First-principles data

C40 vanadium disilicide(0001) slab, 8.5 Å thick layer by DFT (PBEsol) => average DOS within approximately ±0.2 eV of the Fermi level 0.621 states/eV per atom, DOS spin polarization near E$_F$ -7.26 %, maximum spin magnetic moment on a single atom 1.198 μB
Sc$_2$Ge$_2$Te$_5$ (P-3m1) by rev-vdW-DF2 => B$_0$ 35 GPa
Cd$_2$HgZnSe$_4$ (P1), aluminum substitutional on mercury (Al$_{\mathrm{Hg}}$), 1 out of 4 by DFT-LDA (remark: doubtful: it includes the strain energy of another functional's geometry) => substitutional energy -0.69 eV
SnGe$_3$ (Cc) by PET-OMAD-S (machine-learned potential) => ΔE$_{mix}$ vs. Ia-3 Sn and Ia-3 Ge 19.65 meV per atom
ZnCd$_5$S$_2$Se$_4$ (R3) by DFT (PBE) => harmonic mean of the directional hole effective masses 0.225 m0
TaGe2 (P6222), (0001) surface, 11.2 Å film by DFT (PBEsol) => mean nearest-neighbor separation 2.605 angstrom, slab thickness between the outermost nuclei 9.382 angstrom, minimum atomic pair distance r$_{min}$ 2.552 angstrom
anatase-type zirconium dioxide(110) slab (I4$_1$/amd), 7.0 Å thick layer by HSE06@PBE => calculated direct band gap 5.295 eV [expt.: bulk ZrO2 (monoclinic, P21/c): smallest direct gap = 5.3 eV (electron energy loss spectroscopy)]
In$_3$GaS$_4$ (P3m1), aluminum substitutional on indium (Al$_{\mathrm{In}}$) (site 3 of 3), 1 out of 12 by PBE+D3(BJ) => substitutional energy -0.77 eV
InGaAlP3 (P3m1), Zn substituting for Ga (site 1 of 2), 1 in 6 by PBE+D3(BJ) => calculated max. energy gap near E$_F$ 1.204 eV, calculated E$_{gap}$ (HOMO-LUMO) 0.000 eV
HgZnSeTe (R3m), silver substitutional on zinc (Ag$_{\mathrm{Zn}}$), 1 out of 7 by DFT (PBEsol) => lattice parameter a 4.313 angstrom, lattice parameter c 21.16 angstrom, ⟨d⟩ from the doped site to its 4 NNs 2.664 angstrom, ΔV/V (per-atom volumes) 0.471 %
wurtzite aluminum phosphide(10-10) slab (P6$_3$mc), 10.1 Å thick layer by DFT (PBE) => electron affinity 3.86 eV
Mg2SnSiN4 (I-4), Cu substituting for Mg (site 1 of 2), 1 in 8 by MACE-MPA-0 (machine-learned potential) => substitutional energy 3.34 eV